DFT results

Crystal  Space group  Case  Functional  Remark  Result  experiment
Sb6S3Se2Te4  Cm  -  rVV10  -  min. optical phonon freq. at Γ (imag. as negative) -34.35 cm-1  -
AlAsS3Se  P1  -  DFT (LDA)  -  harmonic mean of the directional hole effective masses 0.853 m_0  -
NaPbIrH6  F-43m  -  vdW-DF-cx  -  G_Hill 17.32 GPa; Young's modulus E in the Hill approximation 45.70 GPa; C11 70.10 GPa; C12 28.26 GPa; C44 15.26 GPa  -
TaAs  I41md  -  DFT-PBEsol  -  min. optical phonon freq. at Γ (imag. as negative) 125.9 cm-1  -
AuCuSc2Te4  I-42m  -  DFT-HSE06  -  effective mass of electrons 0.42 m_0  -
Pb2CdI6  P-31m  -0.75% biaxial strain in the (0001) plane  DFT (LDA)  -  min. optical phonon freq. at Γ (imag. as negative) 21.72 cm-1  -
Sr2CdAsSb  Cmc21  +1% biaxial strain in the (010) plane  PET-OMat-S (machine-learned potential)  -  cell volume per atom 32.5 Å^3/atom  -
ZrNb2C2  Immm  -  r2SCAN+SOC  -  cell volume per atom 14.2 Å^3/atom  -
iron disilicide  Fm-3m  +1% biaxial strain parallel to (111), zero out-of-plane strain  r2SCAN+rVV10  -  DOS near EF (about ±0.2 eV) 0.857 states/eV per atom; Fermi velocity averaged over the Fermi surface 4.188 10⁵ m/s; strain energy 3.177 meV atom⁻¹; mean biaxial stress (tension positive) 4.041 GPa  -
TaW3Mo4  Pmmm  -  DFT-r2SCAN  -  min. optical phonon freq. at Γ (imag. as negative) 99.87 cm-1  -
ScZr4Al  Cmmm  -  PET-MAD-S 1.6 (machine-learned potential)  -  min. optical phonon freq. at Γ (imag. as negative) 82.95 cm-1  -
Mn2FeRu  Pmm2  at p = 4 GPa  rev-vdW-DF2  -  cell volume per atom 11.1 Å^3/atom  -
Ba2SH2  I4/mmm  -  DFT (LDA)  -  harmonic mean of the directional hole effective masses 0.673 m_0  -
Ba2CdWO6  I4/m  at 6 GPa  DFT-r2SCAN  -  ε(0) 22.5  -
Y3C2  R-3m  -  HSEsol  -  DOS near EF (about ±0.2 eV) 0.213 states/eV per atom  -
MgTiCuPt  I-4m2  at the lattice parameters of MgTiIrPt  DFT-r2SCAN  -  ρλ figure of merit for basal-plane transport 11.66 10⁻¹⁶ Ω m²; ρλ along the c-axis 16.36 10⁻¹⁶ Ω m²  -
wurtzite beryllium monoxide  P63mc  +1% isotropic strain within the (10-10) plane  DFT-r2SCAN  -  cell volume per atom 7.0 Å^3/atom  unstrained BeO (P63mc): volume 6.90 Å³/atom (diffraction)
orthorhombic tridymite (silicon(IV) oxide)  C2221  -2% isotropic strain within the (100) plane  DFT-PBEsol  without LO-TO splitting  top zone-centre optical mode 1245 cm-1  unstrained SiO2 (P42/mnm): highest zone-centre phonon 966.2 cm⁻¹ (Raman)
YRhF6  R-3  -  DSH  -  computed minimum direct band gap 8.581 eV  -
Ga3Al2BAs6  P3m1  -  MS2  -  computed band gap Eg 0.44 eV  -
TiSn2S3Se3  P3m1  -  evGW@r2SCAN  -  computed minimum direct band gap 1.665 eV  -
Sr6AlFeO2  Fm-3m  [111] axis strained uniaxially by -0.5%  DFT-PBEsol  -  lattice parameter a 10.15 Å; density ρ 4.074 g/cm^3; average nearest-neighbour interatomic distance 2.745 Å; min. Sr–1NN distance 2.536 Å; maximum first-shell Sr–neighbour separation r_max 2.537 Å; average Poisson strain 0.097 %  -
MgCdZnS3  Cm  -  DFT-r2SCAN  -  effective mass of electrons 0.22 m_0  -
GeSiO4  Cmmm  -  DFT-HSE06  -  computed minimum direct band gap 5.258 eV  -